First-principles data

At the SevenNet-0+D3(BJ) (machine-learned potential) level, Ca2OCl2 in #65 shows a mean atomic volume of 20 Å³ per atom.
At the rev-vdW-DF2 level, ordered Sn0.125Ge0.875Se in #8 shows a mean atomic volume of 24 Å³ per atom.
At the SevenNet-l3i5 (machine-learned potential) level, Cd5S2SeTe2 in I-4m2 (+2.4% uniaxial strain along [001]) shows a mean atomic volume of 31 Å³ per atom.
According to EAM (force field), TaAl in R-3m (remark: doubtful: it relaxed to a cell whose proportions differ from the given one's by over 8%) has a mean atomic volume of 18 Å³ per atom.
According to PET-OMat-S+D3(BJ) (machine-learned potential), Y2AlGaN4 in R3m has a mean atomic volume of 12 Å³ per atom.
At the DFT (PBEsol) level, Heusler MnNi2Ge in Fm-3m (at 10 GPa) shows a mean atomic volume of 11 Å³ per atom.
At the rigid-ion Morse (force field) level, Zn2SnSiO6 in #146 shows a mean atomic volume of 10 Å³ per atom.
According to revTPSS, ordered NiS0.5Se0.5 in #156 has a mean atomic volume of 17 Å³ per atom.
According to MACE-MPA-0 (machine-learned potential), L10 CoPd has a mean atomic volume of 13 Å³ per atom.
At the DFT (PBE) level, GaSc2AlB2N6 in Cm shows a mean atomic volume of 11 Å³ per atom.
According to PET-OMat-S (machine-learned potential), R8 Si in R-3 has a mean atomic volume of 18 Å³ per atom. As measured, Si (Fd-3m) has a volume of 20.02 Å³/atom (diffraction).
According to DFT (PBE), Zn3SSeTe in #8 has a mean atomic volume of 24 Å³ per atom.
At the DFT (PBE) level, Pt2Si in I4/mmm (-1% biaxial strain in the (001) plane) shows a mean atomic volume of 16 Å³ per atom. As measured, unstrained Pt2Si (I4/mmm) has a volume of 15.49 Å³/atom (diffraction).
At the DFT (PBE) level, ScInN2 in P3m1 (-0.75% biaxial strain in the (0001) plane) shows a mean atomic volume of 15 Å³ per atom.
According to DFT (PBEsol), 4H-ZnS (+2.4% biaxial strain in the (0001) plane) has a mean atomic volume of 20 Å³ per atom. In experiments on unstrained ZnS (4-layer polytype, P63mc), the volume is 19.81 Å³/atom (diffraction).
At the rev-vdW-DF2 level, Ga2NP in P-6m2 shows a mean atomic volume of 20 Å³ per atom.